Computed values

## InKP2S7 [C2], (001) in-plane biaxial strain of -0.75%
PBEsol results
V/N: 24.5 A^3/atom
experiment: unstrained InKP2S7 (C2): volume 24.74 Å³/atom (diffraction)

## ordered Mg0.25Cd0.375Zn0.375O [P3m1], (11-20) in-plane biaxial strain of +2.4%
SevenNet-0 (machine-learned potential) results
V/N: 14.3 A^3/atom

## ordered PbS0.5Se0.5 [Amm2]
rev-vdW-DF2 results
V/N: 27.4 A^3/atom

## BeO [F-43m], (111) in-plane biaxial strain of +0.8%
r²SCAN results
V/N: 7.0 A^3/atom
experiment: unstrained BeO (P63mc): volume 6.90 Å³/atom (diffraction)